Nb2CAs MAX phase by r2SCAN meta-GGA → density of electronic states g(E) within roughly 0.2 eV on either side of the Fermi level 0.327 states/eV per atom
BaAl4 in I4/mmm, #139 by LDA (VWN) → density of electronic states g(E) within roughly 0.2 eV on either side of the Fermi level 0.269 states/eV per atom
VFeS2F2 in Pmm2, #25, at 8 GPa by DFT-LDA (remark: doubtful) → density of electronic states g(E) within roughly 0.2 eV on either side of the Fermi level 0.503 states/eV per atom
NbVN2 in P3m1, #156, +1% biaxial strain in the (0001) plane by AM05 → density of electronic states g(E) within roughly 0.2 eV on either side of the Fermi level 0.405 states/eV per atom
ZrHfGeN in R3m, #160, +1.5% uniaxial strain along [0001] by DFT (PBEsol) → density of electronic states g(E) within roughly 0.2 eV on either side of the Fermi level 0.398 states/eV per atom, average band velocity magnitude at E_F 6.300 10⁵ m/s, uniaxial stress σ (positive in tension) 1.904 GPa
InFeO3 in P6_3/mmc, #194, +3.6% shear strain between [0001] and [11-20] by DFT-LDA → density of electronic states g(E) within roughly 0.2 eV on either side of the Fermi level 0.655 states/eV per atom, spin polarisation near the Fermi level -83.85 %, maximum local spin moment 2.198 Bohr magnetons, total energy per atom referenced to zero strain 4.088 meV atom⁻¹, stress in shear 3.346 GPa
HgGeS2 in P-6m2, #187 by rev-vdW-DF2 (remark: doubtful: the cell's symmetry or starting geometry may have kept it from a lower structure) → density of electronic states g(E) within roughly 0.2 eV on either side of the Fermi level 0.442 states/eV per atom
NaLaMn2O6 in P4/mmm, no spin by DFT (PBE) → density of electronic states g(E) within roughly 0.2 eV on either side of the Fermi level 0.755 states/eV per atom
titanium arsenide in P6_3/mmc, #194, -1.5% uniaxial strain along [1-100] by DFT (PBEsol) → density of electronic states g(E) within roughly 0.2 eV on either side of the Fermi level 0.454 states/eV per atom
PtNiGe3 in P3m1, #156 by AM05 → density of electronic states g(E) within roughly 0.2 eV on either side of the Fermi level 0.481 states/eV per atom
Co2AgTi in P-6m2 by WC → density of electronic states g(E) within roughly 0.2 eV on either side of the Fermi level 0.847 states/eV per atom, average band velocity magnitude at E_F 3.139 10⁵ m/s, spin polarisation near the Fermi level -7.25 %, maximum local spin moment 0.649 Bohr magnetons
PtNiSi2 in Pmc21 by LDA (VWN) → density of electronic states g(E) within roughly 0.2 eV on either side of the Fermi level 0.257 states/eV per atom
Co5Pt2Cu in P3m1, #156 by DFT-LDA → density of electronic states g(E) within roughly 0.2 eV on either side of the Fermi level 0.869 states/eV per atom, spin polarisation near the Fermi level -56.54 %, maximum local spin moment 1.768 Bohr magnetons
TaNb3C3 in R3m, #160, +1.5% biaxial strain in the (0001) plane, other dimensions held by DFT (PBEsol) → density of electronic states g(E) within roughly 0.2 eV on either side of the Fermi level 0.377 states/eV per atom
niobium diselenide, two-dimensional structure, +0.75% biaxial strain in its plane by DFT (PBE) → density of electronic states g(E) within roughly 0.2 eV on either side of the Fermi level 0.924 states/eV per atom, total energy per atom referenced to zero strain 1.282 meV atom⁻¹, avg. in-plane σ_2D (tension > 0) 0.876 N/m
MgGe2SnTe5 in P3m1, #156 by DFT-LDA → density of electronic states g(E) within roughly 0.2 eV on either side of the Fermi level 0.609 states/eV per atom
Ni3Al4 in C2/m, #12, +1.2% biaxial strain in the (100) plane by DFT (PBE) → density of electronic states g(E) within roughly 0.2 eV on either side of the Fermi level 0.503 states/eV per atom
Gd2AuSn4 in P-4m2, #115 by DFT (PBEsol) → density of electronic states g(E) within roughly 0.2 eV on either side of the Fermi level 0.515 states/eV per atom, spin polarisation near the Fermi level -20.63 %, maximum local spin moment 6.794 Bohr magnetons
HfTaMoSi6 in P2 by DFT (PBEsol) → density of electronic states g(E) within roughly 0.2 eV on either side of the Fermi level 0.284 states/eV per atom
palladium by DFT (PBEsol) → density of electronic states g(E) within roughly 0.2 eV on either side of the Fermi level 2.135 states/eV per atom, average band velocity magnitude at E_F 2.993 10⁵ m/s, modulus of rigidity (Hill average) 57.69 GPa, VRH Young's modulus 158.2 GPa, c11 250.1 GPa, c12 182.5 GPa; vs measured: shear modulus 50 GPa (fcc, 298 K, annealed), Young's modulus 113 GPa (polycrystal, 291 K, cast, static or longitudinal vibrations), C11 227.1 GPa (single crystal, 300 K), C12 173 GPa (single crystal, 298 K)
ordered PtS0.5Se1.5 in Cm, #8 by r2SCAN meta-GGA (remark: doubtful) → density of electronic states g(E) within roughly 0.2 eV on either side of the Fermi level 0.130 states/eV per atom
SnPb2CGe2 in I-4m2, #119 by RPBE → density of electronic states g(E) within roughly 0.2 eV on either side of the Fermi level 0.336 states/eV per atom
Ti2NbN3 in I4/mmm, #139, +0.75% biaxial strain in the (001) plane by DFT (PBEsol) → density of electronic states g(E) within roughly 0.2 eV on either side of the Fermi level 0.429 states/eV per atom, total energy per atom referenced to zero strain 2.414 meV atom⁻¹, half-trace of the in-plane stress tensor (compression negative) 5.346 GPa
Ru7Ni3 in Amm2, #38, +1.6% biaxial strain in the (100) plane, other dimensions held by DFT (PBE) → density of electronic states g(E) within roughly 0.2 eV on either side of the Fermi level 1.242 states/eV per atom, total energy per atom referenced to zero strain 12.32 meV atom⁻¹, half-trace of the in-plane stress tensor (compression negative) 9.361 GPa
TaTiSi2 in Cmmm, +1.6% biaxial strain in the (010) plane by DFT (PBEsol) → density of electronic states g(E) within roughly 0.2 eV on either side of the Fermi level 0.524 states/eV per atom
Sm2TiAlO6 in P4/mmm, #123, at 4.5 GPa by SCAN → density of electronic states g(E) within roughly 0.2 eV on either side of the Fermi level 0.855 states/eV per atom, spin polarisation near the Fermi level 97.98 %, maximum local spin moment 5.295 Bohr magnetons
dinickel germanide in P6_3/mmc, #194, at 20 GPa by DFT (PBEsol) → density of electronic states g(E) within roughly 0.2 eV on either side of the Fermi level 0.546 states/eV per atom
Hf4CN3 in Pmmm, #47 by rSCAN → density of electronic states g(E) within roughly 0.2 eV on either side of the Fermi level 0.274 states/eV per atom
Ca4Au2PbBi in R-3m, #166 by DFT (PBEsol) (remark: doubtful) → density of electronic states g(E) within roughly 0.2 eV on either side of the Fermi level 0.333 states/eV per atom
In2CuSn in P3m1, #156 by DFT (PBEsol) → density of electronic states g(E) within roughly 0.2 eV on either side of the Fermi level 0.458 states/eV per atom, average band velocity magnitude at E_F 9.496 10⁵ m/s
NiO in Fm-3m, at 20 GPa by r2SCAN meta-GGA (remark: doubtful) → density of electronic states g(E) within roughly 0.2 eV on either side of the Fermi level 0.831 states/eV per atom, average band velocity magnitude at E_F 4.387 10⁵ m/s
ReWS4 in Pm, #6, +3% uniaxial strain along [100] by DFT-LDA → density of electronic states g(E) within roughly 0.2 eV on either side of the Fermi level 0.447 states/eV per atom